DFT results

crystal & symmetry & system & functional & remark & result & experiment \\
\hline
HfPdSi & F-43m & - & PBEsol & without LO-TO splitting & highest Γ-point phonon frequency 272 1/cm & - \\
Ni2Ga3 & P-3m1 & +2% biaxial strain in the (0001) plane, other dimensions held & LDA+SOC & - & DOS within ~0.2 eV of EF 0.293 states/eV per atom & - \\
cubic magnesia (MgO) & Fm-3m, No. 225 & (001)-plane biaxial strain: -1% & PBE+D3(BJ) & - & E(ε) − E(0) 2.178 meV atom⁻¹; average of the two in-plane principal stresses (tension taken as positive) -3.732 GPa & - \\
trigonal NiRhAl intermetallic & P3m1, No. 156 & - & PBEsol & - & c13 113.7 GPa; c33 414.3 GPa; c44 73.11 GPa; isotropically averaged Drude plasma energy 5.307 eV; Drude ħω_p (ab-plane component) 6.003 eV; ωp ∥ c 3.524 eV & - \\
tetragonal Ga₂AlNAs₂ & I-4m2, No. 119 & - & PBEsol & without LO-TO splitting & highest Γ-point phonon frequency 456 1/cm & - \\
cubic AuIn₂ intermetallic & Fm-3m, No. 225 & (111) biaxial strain, ε∥ = +3%, ε⊥ = 0 & r2SCAN & - & wavenumber of the lowest-lying optical phonon at the Brillouin zone centre (negative if imaginary) 97.46 1/cm; phonon contribution to the basal-plane electrical resistivity at 300 K 10.21 μΩ·cm; c-axis electron-phonon resistivity at 300 K 10.17 μΩ·cm; electron-phonon coupling constant λ 0.503; electron mean free path at 300 K 12.17 nm & unstrained AuIn2 (Fm-3m): resistivity = 6.3 μΩ cm (273 K) \\
tetragonal Cd₂MgS₂Se & I-4m2, No. 119 & - & PBEsol & - & D_calc 4.330 g/cm^3; average nearest-neighbour interatomic distance 2.509 Å; a 4.158 Å; cell length c 17.40 Å; average distance from the Mg site to its 4 nearest neighbors 2.456 Å & - \\
tetragonal hafnium tantalum carbide HfTaC₂ & P4/mmm, No. 123 & superlattice, 1/1 stacking & r2SCAN & - & mean atomic volume 11.7 Å³/atom & - \\
rhombohedral ordered InP₀.₅Sb₀.₅ & R3m, No. 160 & - & PET-OMAD-S (machine-learned potential) & - & mean atomic volume 29.8 Å³/atom & - \\
zinc-blende GaP & F-43m & at 1 GPa & PBEsol & - & mean atomic volume 19.9 Å³/atom & GaP (F-43m) at ambient pressure: volume = 20.24 Å³/atom (diffraction) \\
chalcopyrite ZGP & I-42d, No. 122 & - & PBEsol & without LO-TO splitting & highest Γ-point phonon frequency 386 1/cm & highest zone-centre phonon = 399 cm⁻¹ (optical phonon spectroscopy) \\
anti-CdI2-type tantalum hemicarbide & - & (0001)-plane biaxial strain: -3.6% & PBEsol & - & ρλ product along [001] 23.72 10⁻¹⁶ Ω m²; E(ε) − E(0) 69.42 meV atom⁻¹; average of the two in-plane principal stresses (tension taken as positive) -23.99 GPa & - \\